| compound | symmetry | system | method | remark | result | experimental value |
|---|---|---|---|---|---|---|
| AuAgAl4 | No. 66 | - | DFT-PBEsol | - | volume per atom 17.2 Å³ per atom | - |
| FeCoPtNi | No. 47 | [001]–[010] shear strain: +5.4% | DFT-PBEsol | - | magnetic moment 1.38 Bohr magnetons per atom | unstrained FeCoPtNi (alloy, Fm-3m): saturation moment per atom = 1.452 μB (50 K, isothermal magnetization) |
| AgLiSO4 | No. 173 | lattice fixed to that of KLiSO4 | PBEsol+D3 | - | computed lowest direct bandgap 2.709 eV | - |
| titanium orthosilicate (TiSiO4) | No. 65 | +4.5% strain along the [001] axis, no transverse cell relaxation | DFT (LDA) | - | computed lowest direct bandgap 0.959 eV | - |
| ordered AlP0.25As0.75 | No. 25 | +1% (001) biaxial strain | PBEsol+D3(BJ) | - | volume per atom 21.9 Å³ per atom | - |
| Ga4NP2Sb | P-4m2 | - | PET-OMAD-S (machine-learned potential) | - | bulk modulus B0 85 GPa | - |
| wurtzite aluminium nitride | No. 186 | -1.5% (0001) biaxial strain | LAK | - | volume per atom 10.2 Å³ per atom | unstrained AlN (P63mc): volume = 10.43 Å³/atom (diffraction) |
| MoMg | Pm-3m | on the lattice of TiMg | MACE-MPA-0 (machine-learned potential) | - | C11 15.10 GPa; C12 72.52 GPa; C44 75.66 GPa | - |
| InGaAsSb | Cm | - | vdW-DF-cx | - | volume per atom 29.3 Å³ per atom | - |
| tetragonal BaNi2As2 | - | +3% axial strain in the [001] direction | DFT-PBEsol | doubtful | lattice parameter along the a axis 4.000 Å | unstrained BaNi2As2 (I4/mmm): a = 4.112, c = 11.54 Å |
| Ba2YNbO6 | Fm-3m | +1.5% uniaxial strain along [111] | DFT-PBE | - | computed lowest direct bandgap 2.965 eV | unstrained Ba2YNbO6 (Fm-3m): band gap = 3.8 eV (powder, diffuse reflectance) |
| Sr6Cr2Rh3O15 | R32 | - | DFT (r2SCAN) | - | largest single-site spin moment (m_max) 2.570 μ_B | - |
| Na4HgTl3 | No. 115 | - | PET-OMAD-S (machine-learned potential) | without LO-TO splitting | top zone-centre optical mode 176 1/cm | - |
| ordered W0.5Mo0.5S2 | - | two-dimensional (2D) nanosheet, -1.5% equibiaxial in-plane strain | hybrid DFT (HSE06) | - | E_vac − E_CBM 3.78 eV | - |
| zinc monoselenide (ZnSe) | No. 186 | - | Stillinger-Weber (force field) | - | volume per atom 22.8 Å³ per atom | ZnSe (F-43m): volume = 22.55 Å³/atom (diffraction) |
| ordered Ta0.25Nb0.75Co2 | No. 160 | +3% (0001) biaxial strain | DFT (LDA) | - | D(E) averaged from about 0.4 eV below to about 0.4 eV above EF 1.585 states/eV per atom | - |
| WC-type niobium(III) nitride | - | +2.25% (0001) biaxial strain | SevenNet-0 (machine-learned potential) | without LO-TO splitting | top zone-centre optical mode 551 1/cm | - |
| HfTiN2 | P-6m2 | - | MS2 | doubtful | average Fermi velocity 4.163 10⁵ m/s | - |
| ordered AlP0.5As0.5 | No. 156 | +2% (0001) biaxial strain | MACE-MPA-0 (machine-learned potential) | without LO-TO splitting | top zone-centre optical mode 372 1/cm | - |
| AuGaSe2 | No. 156 | - | DFT-PBEsol | - | D(E) averaged from about 0.2 eV below to about 0.2 eV above EF 0.300 states/eV per atom; average Fermi velocity 3.285 10⁵ m/s | - |
| ScGaO3 | No. 155 | - | MACE-MPA-0 (machine-learned potential) | - | volume per atom 11.0 Å³ per atom | - |
| Zn2In2O5 | No. 194 | - | MACE-MPA-0 (machine-learned potential) | without LO-TO splitting | top zone-centre optical mode 642 1/cm | - |
| Li2NbBiO6 | No. 146 | +1% axial strain in the [0001] direction | DFT (LDA) | - | me* 0.60 mₑ | - |
| InGaPSb | Pmm2 | +0.8% biaxial strain in the (010) plane | PET-MAD-S 1.6 (machine-learned potential) | - | wavenumber of the lowest-lying optical phonon at the Brillouin zone centre (negative if imaginary) 65.48 1/cm | - |
| Ba2SbI | No. 123 | +1.6% (001) biaxial strain | PET-OMAD-S (machine-learned potential) | - | wavenumber of the lowest-lying optical phonon at the Brillouin zone centre (negative if imaginary) 31.39 1/cm | - |
| MgSnSeTe | P4/mmm | - | PET-MAD-S 1.6 (machine-learned potential) | - | ΔHf -0.70 eV/atom | - |
| TiNi4As2 | No. 136 | -1.5% axial strain in the [110] direction | MACE-MPA-0 (machine-learned potential) | - | E(ε) − E(0) 1.465 meV per atom; uniaxial stress (tension positive) -2.444 GPa | - |
| C15 Mg2La | - | - | DFT-PBE | - | D(E) averaged from about 0.2 eV below to about 0.2 eV above EF 0.954 states/eV per atom | - |
| Cs2RbTaO8 | No. 121 | - | DFT (LDA) | - | me* 1.20 mₑ | - |
| InB5N6 | No. 189 | - | r2SCAN+D3(BJ) | - | volumetric mass density 3.516 g/cm^3; mean nearest-neighbor separation 1.514 Å; lattice parameter along the a axis 4.638 Å; cell parameter along the c axis 6.413 Å; average of the 3 shortest interatomic distances from the In site 1.934 Å | - |
| Ruddlesden-Popper Sr2MnO4 | - | - | DFT-PBE | - | volumetric mass density 5.268 g/cm^3; mean nearest-neighbor separation 2.102 Å; lattice parameter along the a axis 3.843 Å; cell parameter along the c axis 12.56 Å; average of the 6 shortest interatomic distances from the Mn site 1.932 Å | a = 3.787, c = 12.496 Å (β, K2NiF4 type, data taken at 300 and 4.2 K, neutron powder diffraction) |
| AgAl5Se8 | F-43m | -3% biaxial strain in the (001) plane | HSE06@PBE | - | computed lowest direct bandgap 1.786 eV | - |